DFT results

GFN1-xTB (tight binding) predicts that HfGeSi₄N₈ (#82) has a volume of 11 Å³/atom. r2SCAN predicts that Pb3ZnS2Se2 (Cm) has a volume of 32 Å³/atom. revPBE predicts that rock-salt TaC (Fm-3m) has a volume of 11 Å³/atom. Experimentally, it has a volume of 11.04 Å³/atom (diffraction). PBE gives TiNb₅C₃N₃ (#8) (-1.6% biaxial strain in the (010) plane) a volume of 11 Å³/atom. r2SCAN predicts that AlBNP (Cm) (+1% uniaxial strain along [001]) has a volume of 12 Å³/atom. PET-MAD-S 1.6 (machine-learned potential) predicts that zinc-blende gallium phosphide has a volume of 20 Å³/atom. Experimentally, GaP (F-43m) has a volume of 20.24 Å³/atom (diffraction). PET-OMat-S (machine-learned potential) predicts that RuNiAl₃ (#107) has a volume of 13 Å³/atom. optB88-vdW predicts that YAgO₂ (#194) (+3.6% biaxial strain in the (0001) plane) has a volume of 18 Å³/atom. PET-OMat-S (machine-learned potential) gives HInO₂ (#31) (-2.4% biaxial strain in the (001) plane) a volume of 10 Å³/atom. When unstrained HInO2 (Pmn21) is measured, the volume is 9.80 Å³/atom (diffraction). PBE gives Hf₂ZrNbO₈ (#25) a volume of 11 Å³/atom. PBEsol predicts that Zr₅CN₄ (#12) has a volume of 12 Å³/atom. r2SCAN gives In₃GaP₄ (#156) (-1% uniaxial strain along [1-100]) a volume of 24 Å³/atom. SevenNet-0 (machine-learned potential) gives Hf2V (P-3m1) (remark: doubtful: it relaxed to a cell whose proportions differ from the given one's by over 8%) a volume of 19 Å³/atom. PBE gives VGeSi (#107) a volume of 14 Å³/atom. r2SCAN gives CsVI3 (P63/mmc) (spins ferromagnetic) a volume of 41 Å³/atom. When CsVI3 (P63/mmc) is measured, the volume is 38.72 Å³/atom (diffraction). SevenNet-0 (machine-learned potential) gives Ba₂H₃NO₆ (#189) (+2.4% biaxial strain in the (0001) plane) a volume of 14 Å³/atom. Experimentally, unstrained Ba2H3NO6 (P-62m) has a volume of 13.09 Å³/atom (150 K, diffraction). PBEsol predicts that Mo2Ga3 (P4/m) has a volume of 15 Å³/atom. r2SCAN predicts that tungsten trioxide (#113) (at 8 GPa) has a volume of 13 Å³/atom. When WO3 (P21/c) at ambient pressure is measured, the volume is 13.24 Å³/atom (diffraction). MACE-MPA-0 (machine-learned potential) predicts that CdTiSb₂ (#156) (remark: doubtful: it relaxed to a cell whose proportions differ from the given one's by over 8%) has a volume of 29 Å³/atom. Tersoff (force field) predicts that GeSi2 (Imm2) (+1.6% biaxial strain in the (001) plane) has a volume of 21 Å³/atom. PET-OMat-S (machine-learned potential) predicts that AlCu (#65) has a volume of 14 Å³/atom. In experiments on AlCu (C2/m), the volume is 14.03 Å³/atom (diffraction). r2SCAN gives hexagonal close-packed rhenium a volume of 15 Å³/atom. Experimentally, Re (P63/mmc) has a volume of 14.71 Å³/atom (diffraction). CHGNet 0.3.0 (machine-learned potential) gives LaCu₄Ni (#65) (-3% biaxial strain in the (001) plane) a volume of 15 Å³/atom. LDA predicts that IrWO₅ (#38) has a volume of 13 Å³/atom.